First-principles data

Calculations on the (001) tetragonal Pb₈Te surface [I4/mmm] (5.0 Å thin film) with LDA (remark: doubtful) yield a WF of 4.01 eV.
Calculations on a v_V× center in hexagonal V₂Fe₃Ge [P6₃/mmc] (36-atom supercell, referenced to the pure elements) with PET-OMat-S (machine-learned potential) yield a ΔEf of 2.58 eV.
With sX-LDA, we obtain for trigonal GaAl₂N₃ [P31m] a calculated minimum vertical band gap of 4.360 eV. In experiments on GaAl2N3 (alloy, P63mc), the band gap is 4.87 eV (film, optical transmittance and reflectance).
With optB86b-vdW, we obtain for a P_O center (site 3 of 7) in monoclinic La₂Zr₂GeO₉ [C2/m] (1 in every 18 substituted) a calculated HOMO-LUMO gap of 0.207 eV.
Calculations on a V_Sr× center in cubic Sr₂TiRuO₆ [Fm-3m] (supercell size: 40 atoms) with PBEsol+DMFT yield a largest local d moment surviving at long times in the paramagnet of 1.868 Bohr magnetons and a largest instantaneous d-electron local moment of 2.278 Bohr magnetons.
With HSE06, we obtain for the (010) monoclinic SrCaO₄ surface [C2/m] (4.7 Å thin film) a ⟨dNN⟩ of 1.771 Å, a distance between the top and bottom atomic planes of the slab of 2.456 Å and a minimum atomic pair distance r_min of 1.470 Å.
With HSE03, we obtain for the (101) tetragonal Ba₃Mg₂ surface [P4/mmm] (12.6 Å thin film) (remark: doubtful: it includes the strain energy of another functional's geometry) a γ_surf of 0.45 J m-2.
With PBEsol, we obtain for the (010) orthorhombic Y₃Pt₂PdIn₂Sn surface [Amm2] (19.9 Å thin film) a WF of 3.59 eV.
Calculations on the (001) surface of RbCuTe3 [C2/c] (7.7 Å film) with optB88-vdW yield an electron affinity of 4.46 eV.
With vdW-DF3-opt2, we obtain for a Mgᵢ× center in hexagonal Mg₃Y₃Au₂Al [P-62m] (27-atom supercell, referenced to the pure elements) (remark: doubtful: it includes the strain energy of another functional's geometry) a ΔEf of 2.15 eV.
Calculations on the (110) monoclinic Mg₃Pb₄Se₇ surface [C2/m] (8.0 Å thin film) with r2SCAN yield a γ_surf of 0.32 J m-2.
With HSE06, we obtain for the (10-10) rhombohedral RhCu₅ surface [R32] (5.1 Å thin film) a calculated bandgap of 0.00 eV.
Calculations on a (100) film of TiPd (thickness ≈ 11 Å, Pt substituted for the outermost Pd) with HSE06 yield a WF of 4.11 eV.
With HSE06, we obtain for the (110) orthorhombic Nb₂W₂Mo surface [Fmm2] (7.8 Å thin film) a WF of 3.97 eV.
With MACE-MPA-0 (machine-learned potential), we obtain for rhombohedral V₃Cr₃W₂ [R-3m] a shear modulus (VRH average) of 100.7 GPa, a Hill-averaged Young's modulus of 270.8 GPa, a highest Γ-point phonon frequency of the simulation cell of 318.3 1/cm, a mixing energy relative to V₃W₅ and V₃Cr₅ in the Im-3m structure of 40.02 meV/atom, a Voigt-Reuss-Hill Poisson ratio ν_VRH of 0.345 and a polycrystalline longitudinal elastic wave velocity vl of 6.424 km s⁻¹.
With PBEsol, we obtain for triclinic Co₂PtCu₄ [P1] a mass per unit volume of 11.50 g/cm^3, a ⟨dNN⟩ of 2.479 Å, a cell length a of 4.383 Å, a lattice parameter b of 4.427 Å, a unit-cell parameter c of 4.435 Å and an average bond length from Pt to its 12 closest atoms of 2.566 Å.
Calculations on Se substituting for Te in Pt2AuTe3 [P-3m1] (1 in 18) with HSE06 (remark: doubtful: it includes the strain energy of another functional's geometry) yield an energy of substitution of 0.02 eV.
Calculations on monoclinic CuAgSi₄P₆ [Cm] with r²SCANh yield a cell volume per atom of 18.6 Å3/atom.
Calculations on a Rh_Ir center (next to 6 Gd and 3 In) in trigonal GdIrIn [P31m] (1 in every 9 substituted) with r2SCAN yield an energy of substitution of -0.06 eV.
With PBEsol, we obtain for the (100) surface of SrPtAuAl5 [Imm2] (10.3 Å film) a WF of 4.14 eV.
With r2SCAN, we obtain for rhombohedral PdAl₄Si [R-3m] a DOS within ~0.2 eV of EF of 0.293 states/eV per atom.
With PBEsol, we obtain for the (110) orthorhombic Mg₃Gd₂Ni₂ surface [Cmmm] (11.4 Å thin film) a total magnetic moment per atom of 2.07 μB per atom.
Calculations on rhombohedral La₂Ni₇ with MACE-MPA-0 (machine-learned potential) yield a ΔEf of -0.31 eV per atom. In experiments on La2Ni7 (P63/mmc), the formation enthalpy is -216 kJ/mol.
Calculations on a Na_Pd center in CsCl-type PdAl (1 in every 16 substituted) with r2SCAN yield a cell length a of 3.067 Å, an average distance from the dopant site to its 8 nearest neighbors of 2.761 Å and a ΔV/V (per-atom volumes) of 1.469 %.
Calculations on a Se_I center (5-fold site) in orthorhombic Li₂MgI₄ [Cmmm] (1 in every 16 substituted) with HISS yield a calculated widest DOS gap near the Fermi level EF of 2.740 eV, a calculated HOMO-LUMO gap of 1.872 eV, a total spin magnetic moment of the cell of 1 Bohr magnetons and a max. atomic spin moment ms of 0.615 Bohr magnetons.
Calculations on a V_I× center (site 3 of 4) in orthorhombic molybdenum triiodide (MoI₃) [Pmmn] (supercell size: 32 atoms) with LDA yield a total spin magnetic moment of the cell of 1 Bohr magnetons and a max. atomic spin moment ms of 2.704 Bohr magnetons.
With r2SCAN, we obtain for an As_Ge center (site 2 of 5) in monoclinic Si₆CGe₅ [Pm] (1 in every 20 substituted) a cell length a of 6.545 Å, a lattice parameter b of 3.804 Å, a unit-cell parameter c of 9.243 Å, an average distance from the dopant site to its 4 nearest neighbors of 2.414 Å and a ΔV/V (per-atom volumes) of -0.103 %.
Calculations on the (100) monoclinic Zr₃W₃N₄ surface [C2] (3.9 Å thin film) with HSE06 yield a WF of 3.21 eV.
With SevenNet-0 (machine-learned potential), we obtain for MoMn2Ga [P4/mmm] a ΔEf of -0.08 eV per atom.
With HSEsol, we obtain for the (11-20) rhombohedral Li₄ZnN₂ surface [R-3m] (7.2 Å thin film) a calculated bandgap of 2.29 eV.
Calculations on a neutral W-on-Mo antisite in TaW5Mo2 [Pbam] (32-atom cell) with PBEsol yield a DOS within ~0.4 eV of EF of 0.459 states/eV per atom.
Calculations on a V_Na× center (site 2 of 3) in monoclinic Na₅NpO₆ [C2/m] (supercell size: 36 atoms) with HSE03 yield a total spin magnetic moment of the cell of 1 Bohr magnetons and a max. atomic spin moment ms of 0.130 Bohr magnetons.